Zr4Al3 (P6/mmm): theory against experiment

Band gap
- measured: 0 eV (metallic, no gap)
- calculated, PW91: 0.00 eV
- calculated, DFT-LDA: 0.00 eV
- calculated, WC: 0.00 eV
- calculated, LAK: 0.00 eV
- calculated, GGA-PBE: 0.00 eV
- calculated, GGA-PBEsol: 0.00 eV
- calculated, HSE06 hybrid DFT: 0.00 eV
- calculated, r2SCAN meta-GGA: 0.00 eV

Density
- measured: 5.372 g/cm³ (X-ray density)
- calculated, GGA-PBE: 5.34 g/cm³
- calculated, r2SCAN meta-GGA: 5.36 g/cm³

Lattice constant a
- measured: 5.433 Å (Z)
- measured: 5.43 Å
- calculated, r2SCAN meta-GGA: 5.439 Å